BaPd(SeO3)2 (C2/c): calculated and measured properties

Band gap
- calculated, LDA: 1.54 eV
- calculated, r²SCAN+rVV10: 1.94 eV
- calculated, SCAN0: 4.48 eV
- calculated, HSE06: 3.42 eV
- calculated, DD-RSH-CAM: 5.52 eV
- calculated, LMBJ: 2.43 eV
- calculated, AM05: 1.77 eV
- calculated, mBJ: 2.34 eV
- calculated, r2SCAN: 1.94 eV
- calculated, PBEsol: 1.71 eV
- calculated, WC: 1.61 eV
- calculated, vdW-DF3-opt2: 1.60 eV
- calculated, GW (G₀W₀@r²SCAN): 3.93 eV
- expt.: 2.15 eV (powder, diffuse reflectance absorption edge)